According to DFT-HSE06, SnInAu<sub>2</sub> [No. 123] (constrained to the Au<sub>2</sub>AgSn lattice) has an electronic DOS in a window of about ±0.2 eV centered on the Fermi energy of 0.308 states/eV per atom.
At the DFT-HSE06 level, SnZn<sub>2</sub>As<sub>3</sub> [No. 8] (remark: doubtful: it includes the strain energy of another functional's geometry) shows an enthalpy of formation of -0.16 eV/atom.
According to EAM (force field), Cu<sub>3</sub>Pt<sub>4</sub> [No. 139] has a K<sub>0</sub> of 195 GPa.
At the DFT-r2SCAN level, Cu2Ga2SeTe3 [Amm2] shows an enthalpy of formation of -0.33 eV/atom.
At the MACE-MPA-0 (machine-learned potential) level, VGaMn<sub>3</sub>Se<sub>8</sub> [No. 160] shows a stiffness matrix element C44 of 20.63 GPa, a Hill-averaged Poisson ratio of 0.241, a longitudinal wave velocity of the polycrystalline aggregate of 3.438 km s⁻¹, a polycrystalline shear wave velocity of 2.008 km s⁻¹ and an elastic-constant Debye temperature T<sub>D</sub> of 238.7 K.
At the DFT-PBEsol level, Co<sub>6</sub>TiSi<sub>5</sub> [No. 65] shows a lowest optical-branch frequency at the BZ center (negative for an imaginary mode) of -102.2 cm⁻¹.
At the PET-OMAD-S (machine-learned potential) level, YIn3N4 [Pm-3m] (on the lattice of ScIn3N4) shows a longitudinal wave velocity of the polycrystalline aggregate of 6.789 km s⁻¹, a polycrystalline shear wave velocity of 3.814 km s⁻¹ and an elastic-constant Debye temperature T<sub>D</sub> of 547.8 K.
According to DFT-PBEsol, PdPb4 [Ccce] (on the lattice of PdSn4) (remark: doubtful) has an electronic DOS in a window of about ±0.2 eV centered on the Fermi energy of 0.328 states/eV per atom.
At the DFT-PBEsol level, Cu2SiSe3 [Cc] shows a K<sub>0</sub> of 75 GPa.
According to OFR2, NiIrCoSi<sub>6</sub> [No. 156] has an electronic DOS in a window of about ±0.2 eV centered on the Fermi energy of 0.243 states/eV per atom.
According to MACE-MPA-0 (machine-learned potential), Ir<sub>5</sub>Fe<sub>2</sub>Si [No. 55] (remark: not the ground state) has an enthalpy of formation of -0.18 eV/atom.
At the rSCAN level, ordered In<sub>0.5</sub>Ga<sub>0.5</sub>B<sub>2</sub>As<sub>3</sub> [No. 8] (uniaxial strain ε = -3% along [001]) shows a calculated E<sub>g</sub>^dir of 0.583 eV.
According to optB86b-vdW, Zr2C3 [Cmcm] (on the lattice of Zr2B3) has an electronic DOS in a window of about ±0.2 eV centered on the Fermi energy of 0.283 states/eV per atom.
According to DFT-r2SCAN, Mo<sub>5</sub>Co<sub>4</sub>Nb [No. 123] (constrained to the NbW<sub>4</sub>Mo<sub>5</sub> lattice) has a total magnetic moment per atom of 1.02 Bohr magnetons per atom.
At the MACE-MPA-0 (machine-learned potential) level, Sn2Si5C [I-4] (+1.2% biaxial strain in the (001) plane) shows a volume per atom of 20.6 Å³/atom.
At the DFT-HSE06 level, Pb3Si3N8 [P-6] (+1.6% biaxial strain in the (0001) plane) shows a calculated E<sub>g</sub>^dir of 1.113 eV, an E(ε) − E(0) of 5.422 meV/atom and an average in-plane normal stress (+ tensile, − compressive) of 4.092 GPa.
According to DFT-r2SCAN, AuCuHgSnTe₄ [I4̄] has a calculated electronic band gap of 0.00 eV.
According to DFT (LDA), Fe<sub>4</sub>PtZr<sub>5</sub> [No. 123] (ferromagnetically ordered) has a total magnetic moment per atom of 0.00 Bohr magnetons per atom.
At the PET-OMat-S (machine-learned potential) level, SnCu<sub>2</sub>Sb [No. 187] shows a K<sub>0</sub> of 74 GPa.
According to DFT-r2SCAN, V2SnO6 [P-31m] (spins alternating (11-20) planes) has a total magnetic moment per atom of 0.00 Bohr magnetons per atom.
According to HSE06+D3(BJ), C<sub>4</sub>H<sub>9</sub>Cl<sub>2</sub>F<sub>3</sub>O<sub>3</sub>PSeSb [No. 14] (remark: without LO-TO splitting) has a top zone-centre optical mode of 3192 cm⁻¹.
According to DFT-PBEsol, rhombohedral AgTe<sub>2</sub>Tm [No. 166] has a total magnetic moment per atom of 0.40 Bohr magnetons per atom.
At the DFT-PBEsol level, uranium(V,VI) oxide [No. 189] (initial space group P-62m) shows a total magnetic moment per atom of 0.18 Bohr magnetons per atom.
At the DFT-PBEsol level, zinc-blende GaSb [F-43m] (-2.4% biaxial strain in the (001) plane) shows a volume per atom of 27.7 Å³/atom.
At the DFT (LDA) level, CuMn<sub>4</sub>Te<sub>8</sub> [No. 216] (remark: doubtful: it includes the strain energy of another functional's geometry) shows an enthalpy of formation of 0.02 eV/atom.
According to DFT-r2SCAN, IrW [No. 65] has a volume per atom of 15.1 Å³/atom. As measured, IrW (Pmma) has a volume of 14.78 Å³/atom (diffraction).
According to DFT-HSE06, Cu<sub>2</sub>LiNa<sub>2</sub>FrP<sub>2</sub> [No. 12] (under an applied pressure of 1 GPa) has an onset energy of strong light absorption (abs. coeff. 10/μm) of 1.912 eV, a 589 nm reflectivity of 33.05 %, an index of refraction at 589 nm of 3.551, an extinction coefficient at 589 nm of 0.711, an index of refraction at 193 nm of 1.301 and an extinction coefficient at 193 nm of 1.621.
At the DFT-r2SCAN level, Sc<sub>6</sub>TeO<sub>12</sub> [No. 148] (under an applied pressure of 8 GPa) shows an onset energy of strong light absorption (abs. coeff. 10/μm) of 5.345 eV, a 589 nm reflectivity of 12.95 %, an index of refraction at 589 nm of 2.124, an extinction coefficient at 589 nm of 0.000, an index of refraction at 193 nm of 2.783 and an extinction coefficient at 193 nm of 0.820.
According to DFT-HSE06, RhTi<sub>2</sub> [No. 139] (under an applied pressure of 7.5 GPa) has a volume per atom of 14.5 Å³/atom.
According to r2SCAN+D3(BJ), VWNb<sub>2</sub>O<sub>8</sub> [No. 65] (remark: not the ground state) has an electronic DOS in a window of about ±0.4 eV centered on the Fermi energy of 0.438 states/eV per atom, a spin polarisation in the vicinity of the Fermi level of 2.31 % and a largest single-site spin moment (m<sub>max</sub>) of 1.756 μB.
According to DFT (LDA), Ta2VFe3 [R-3m] (+1.5% biaxial strain in the (0001) plane) has an electronic DOS in a window of about ±0.2 eV centered on the Fermi energy of 1.347 states/eV per atom and a largest single-site spin moment (m<sub>max</sub>) of 0.000 μB.
According to HSE06+D3, CBrN [Pmmn] (+0.8% biaxial strain in the (010) plane) has a calculated electronic band gap of 6.49 eV.